DFT results

| compound | symmetry | case | measured | functional | result |
|---|---|---|---|---|---|
| 3R-TaS2 | R3m | at 0.5 GPa | TaS2 (Fmm2) at ambient pressure: volume 35.06 Å³/atom (diffraction) | r²SCAN+D3(BJ) | volume 19.2 Å³ per atom |
| Pb3CdSn2Se6 | Cmmm | - | - | WC | computed band gap 0.00 eV |